Formula  Symmetry  Case  experiment  Theory  Remark  Result
Ag2HgS2  No. 12  -  -  r²SCAN+D4  -  calculated energy gap 1.1 eV
LiZn2AlS4  No. 31  -  -  r2SCAN meta-GGA  -  magnetic moment per atom 0.0 Bohr magnetons per atom
BaPd3As2Te2  No. 166  -  -  r²SCAN+rVV10  -  magnetic moment per atom 0.0 Bohr magnetons per atom
K4Au5Sn  Cm  no spin  -  r2SCAN meta-GGA  -  crystallographic density D_x 7.31 g/cm^3; cohesive energy 2.73 eV/atom; density of states at the Fermi level 0.29 per eV per atom
KPbBrF2  No. 63  -  -  r²SCAN+rVV10  -  formation energy -2.4 eV/atom
NbIBr3  No. 71  -  -  r²SCAN+rVV10  -  V/N 31 Å3/atom
Pb3I5Cl  P-1  -  -  DFT (PBE)  -  V/N 64 Å3/atom
PaU2Se6  No. 189  -  -  HSE06 hybrid DFT  -  site magnetic moment (max.) 2.36 μ_B; saturation magnetic polarisation J_s 0.27 T
Ba2SiO3(CO3)  P21  gap: HSE06  -  the Bethe-Salpeter equation (on r²SCAN's bands, from HSE06's gap)  -  excitation energy of the lowest bright exciton (using the HSE06 band gap) 5.88 eV
Rb2NaLuBr6  No. 14  -  -  r²SCAN+rVV10  -  crystallographic density D_x 4.27 g/cm^3; decomposition energy (negative if stable) -12 meV atom⁻¹; cohesive energy 3.66 eV/atom
Rb3BiF6  R-3  -  -  r2SCAN meta-GGA  -  crystallographic density D_x 4.06 g/cm^3; decomposition energy (negative if stable) 19 meV atom⁻¹; cohesive energy 3.80 eV/atom
manganite (MnO(OH))  -  -  volume = 8.45 Å³/atom (diffraction)  r²SCAN+rVV10  -  V/N 8 Å3/atom
Rb2NiSb2  No. 63  -  -  r2SCAN meta-GGA  -  V/N 34 Å3/atom
Ag3Sb  No. 129  -  Ag3Sb (phase not stated): formation enthalpy = -23 kJ/mol (298 K)  r2SCAN meta-GGA  -  formation energy 0.0 eV/atom
TlCuZn2Te4  No. 121  -  -  r²SCAN+rVV10  -  formation energy -0.3 eV/atom
TiV2O5  Cc  -  TiV2O5 (berdesinskiite, C2/c): density = 4.536 g/cm³ (from X-ray cell)  r²SCAN+U  -  crystallographic density D_x 4.54 g/cm^3
NaHSO4  No. 1  -  -  r²SCAN, harmonic  -  min. optical phonon freq. at Γ (DFT-r2SCAN, neg. if imag.) 88 cm^-1; maximum Γ-point phonon frequency ω_max (r²SCAN, no non-analytic term correction) 3196 cm^-1; lowest phonon frequency at cell-doubling wave vectors from r2SCAN (negative values denote imaginary modes) 25 cm^-1; r2SCAN most negative phonon frequency (0 if no imaginary modes) 0 cm^-1; phonon cutoff frequency from r2SCAN 3272 cm^-1; avg. phonon freq. (DFT, r2SCAN) 639 cm^-1
PtAs2  Pa-3  -  density = 10.778 g/cm³ (pyrite, 298 K, X-ray diffraction)  r2SCAN meta-GGA  -  crystallographic density D_x 10.56 g/cm^3; decomposition energy (negative if stable) -328 meV atom⁻¹; cohesive energy 4.40 eV/atom
Tm8Ir3Au5  No. 221  -  -  r2SCAN meta-GGA  -  V/N 21 Å3/atom
TlFe(SO4)2  C2/m  -  -  PBEsol+U+V (U and V by linear response)  -  highest PBEsol+U+V on-site magnetic moment 3.99 μ_B
perovskite CsCdF3  -  -  -  PBE0  -  formation energy -2.6 eV/atom
KMg2PCl2  No. 164  -  -  r²SCAN+rVV10  -  crystallographic density D_x 2.04 g/cm^3; cohesive energy 3.40 eV/atom
VMnCoB2  No. 44  -  -  r2SCAN meta-GGA  -  V/N 9 Å3/atom
KSbSe2  No. 15  -  -  DFT (PBE)  -  magnetic moment per atom 0.0 Bohr magnetons per atom
Nb4O5Cl8  No. 5  -  -  r²SCAN+rVV10  -  crystallographic density D_x 3.42 g/cm^3; decomposition energy (negative if stable) 7 meV atom⁻¹; cohesive energy 5.22 eV/atom
KAuO2  No. 15  -  KAuO2 (Pmmm): volume = 15.75 Å³/atom (diffraction)  r2SCAN meta-GGA  -  V/N 20 Å3/atom
Ti4Ni4Be2Si5  No. 139  -  -  r2SCAN meta-GGA  the magnetic order is undecided  magnetic moment per atom 0.1 Bohr magnetons per atom
PoTe2  No. 164  -  -  vdW-DF-cx  -  crystallographic density D_x 7.70 g/cm^3; decomposition energy (negative if stable) -7 meV atom⁻¹; density of states at the Fermi level 0.05 per eV per atom
Tl2Ca8O9  R-3m  -  -  r2SCAN meta-GGA  -  crystallographic density D_x 5.00 g/cm^3; decomposition energy (negative if stable) 2 meV atom⁻¹; cohesive energy 5.26 eV/atom
Rb4MoO4(O2)  No. 5  -  -  r2SCAN meta-GGA  -  magnetic moment per atom 0.0 Bohr magnetons per atom
Tl2HgO2  No. 12  -  -  HSE06 hybrid DFT  -  calculated direct gap E_g^dir 2.34 eV
NpCoB4  No. 191  -  -  r2SCAN meta-GGA  -  site magnetic moment (max.) 2.61 μ_B; saturation magnetic polarisation J_s 0.00 T; spin polarization ratio at the Fermi energy (absolute value) 0.0 %; magnetic energy difference ΔE = E_other − E_FM (lowest-energy other order) -9 meV per magnetic atom